Simulation summary

DFT-PBEsol gives Pd (palladium) (remark: doubtful) a DOS near E<sub>F</sub> (about ±0.4 eV) of 1.621 states/eV per atom.

PET-MAD-S 1.6 (machine-learned potential) predicts that AsIn<sub>4</sub>P<sub>2</sub>Sb (P-42m) has a longitudinal wave velocity of the polycrystalline aggregate of 4.157 km/s, a speed of sound (shear waves, polycrystal) of 2.197 km/s and a Debye temperature from elastic constants of 239.3 K.

BLYP gives the (010) Al<sub>2</sub>CuNi surface (Cm) (8.7 Å film) a workfunction of 3.79 eV.

MACE-MPA-0+D3(BJ) (machine-learned potential) gives HfN<sub>4</sub>O<sub>4</sub>W<sub>2</sub>Zr (Cm) a cell volume per atom of 14.3 Å³ per atom.

DFT-PBE gives the (100) η2-AlCu surface (C2/m) (8.9 Å film) a specific surface energy of 1.32 J m⁻².

r2SCAN+rVV10 predicts that a neutral tellurium vacancy (site 3 of 7) in Bi<sub>3</sub>GeSbTe<sub>7</sub> (P3m1) (36-atom cell, from the pure elements) (remark: doubtful) has an E<sub>f</sub> of 1.67 eV.

vdW-DF-cx predicts that the (11-20) hexagonal yttrium oxysulphide surface (3.8 Å film) has an ionization potential of 4.77 eV.

DFT (LDA) gives a 2D form of BiSb<sub>3</sub>Te<sub>6</sub> (Cm) (1 layer) a calculated direct band gap of 0.505 eV. In experiments on bulk BiSb3Te6 (alloy, R-3m), the band gap is 0.17 eV (FTIR absorption edge).

DFT-PBE gives the (110) BrIKRb surface (P4/mmm) (10.6 Å film) an electron affinity χ of 1.74 eV.

DFT-PBEsol predicts that CGe<sub>3</sub>Pb<sub>3</sub>Sn (Amm2) has a ΔH<sub>f</sub> of 0.62 eV atom⁻¹.

DFT-PBE predicts that mercury substituting for indium (next to 1 As and 3 P) in AsGa<sub>4</sub>In<sub>2</sub>P<sub>5</sub> (P1) (1 in 4) has a calculated maximum gap around the Fermi energy of 0.498 eV and a calculated gap between the highest occupied and lowest unoccupied levels of 0.000 eV.

PBE0@PBE gives alpha-zinc dichloride a calculated maximum gap around the Fermi energy of 6.427 eV and a calculated gap between the highest occupied and lowest unoccupied levels of 6.427 eV.

DFT-PBEsol predicts that the (11-20) Bi<sub>2</sub>NiPd surface (P-3m1) (4.3 Å film) has a DOS near E<sub>F</sub> (about ±0.2 eV) of 0.541 states/eV per atom.

DFT-PBE predicts that the (11-20) N<sub>2</sub>NbTa surface (P-6m2) (5.9 Å film) has a specific surface energy of 2.90 J m⁻².

HSE06@PBE predicts that the (11-20) surface of Cd2ZnTe3 (P3m1) (4.6 Å film) has an ionization potential of 5.90 eV.

HSEsol gives a 2D form of 3R-MoSSe (1 layer) (remark: doubtful) an electron affinity χ of 4.21 eV.

DFT-PBEsol predicts that the (100) As<sub>2</sub>In<sub>2</sub>MoW surface (C2/m) (9.3 Å film) has an average nearest-neighbor distance of 2.661 Å, a film thickness measured between the outermost atomic centers of 10.37 Å and a closest atom–atom distance of 2.579 Å.

DFT-PBEsol gives the (11-20) Hg<sub>5</sub>SSe<sub>4</sub> surface (R3m) (6.5 Å film) a specific surface energy of 0.23 J m⁻².

DFT-r2SCAN gives Sn substituting for Al (next to 4 N) in Ga4Al2N5P (P3m1) (1 in 8) a lattice parameter a of 3.291 Å, a cell parameter along the c axis of 16.22 Å, a mean distance between the dopant and its 4 nearest neighbours of 2.107 Å and a per-atom volume change ΔV/V<sub>0</sub> of 2.280 %.

HSE06@PBE predicts that the (010) surface of InGaAlP3 (Imm2) (5.9 Å film) has an electron affinity χ of 4.73 eV.

PBEsol+D3(BJ) predicts that a sheet of MgCdCl4 (C2/m) (3 layers) has an ionization potential of 7.86 eV.

DFT (LDA) gives antimony on a lattice site in a sheet of P (phosphorus) (12.5% Sb) (remark: doubtful) an electron affinity χ of 4.63 eV.

DFT-PBE gives the (100) double perovskite strontium magnesium tungstate surface (I4/m) (5.6 Å film) an electron affinity χ of 2.07 eV.

DFT-HSE06 gives a neutral sulfur vacancy (next to 2 Sn) in S<sub>4</sub>SiSn (P-4m2) (24-atom cell) a calculated maximum gap around the Fermi energy of 0.670 eV and a calculated gap between the highest occupied and lowest unoccupied levels of 0.670 eV.

revPBE gives B<sub>8</sub>Fe<sub>4</sub>NiPd<sub>3</sub> (Cm) an energy relative to the composition-weighted average of FeNiB<sub>2</sub> and FePdB<sub>2</sub> in their Pmn21 forms of 17.78 meV per atom.

DFT-PBEsol gives AsMgPSi (I2<sub>1</sub>2<sub>1</sub>2<sub>1</sub>) a directional harmonic mean hole mass ⟨1/m<sub>h</sub>*⟩⁻¹ of 0.278 m_0, a VRH shear modulus G of 29.33 GPa, a VRH-averaged elastic modulus E of 76.97 GPa, a highest Γ-point phonon frequency of the simulation cell of 464.3 cm^-1, an energy relative to the composition-weighted average of MgSiP<sub>2</sub> and MgSiAs<sub>2</sub> in their I-42d forms of 4.478 meV per atom and a ν<sub>H</sub> of 0.312.

DFT-PBE predicts that NiPtSi<sub>2</sub> (Pmn2<sub>1</sub>) has a cell volume per atom of 13.9 Å³ per atom.

DFT-PBEsol predicts that the (11-20) HgSe<sub>2</sub>Zn surface (P3m1) (8.3 Å film) has an average nearest-neighbor distance of 2.456 Å, a film thickness measured between the outermost atomic centers of 6.962 Å and a closest atom–atom distance of 2.379 Å.

DFT (LDA) predicts that the (100) surface of SnSiO4 (P-421m) (4.5 Å film) has an electron affinity χ of 5.79 eV.

optB88-vdW predicts that antimony substituting for selenium in NbS<sub>7</sub>SeTa<sub>3</sub> (P3m1) (1 in 4) (remark: doubtful) has a DOS near E<sub>F</sub> (about ±0.4 eV) of 0.632 states/eV per atom.

DFT (LDA) gives silver substituting for gold (next to 6 Ga and 3 Mg) in AuGaMg (P31m) (1 in 9) a DOS near E<sub>F</sub> (about ±0.4 eV) of 0.281 states/eV per atom.

DFT-PBEsol gives a neutral phosphorus vacancy in a sheet of FePTe<sub>3</sub> (30-atom cell, from the pure elements) (remark: doubtful: it includes the strain energy of another functional's geometry) an E<sub>f</sub> of 0.01 eV.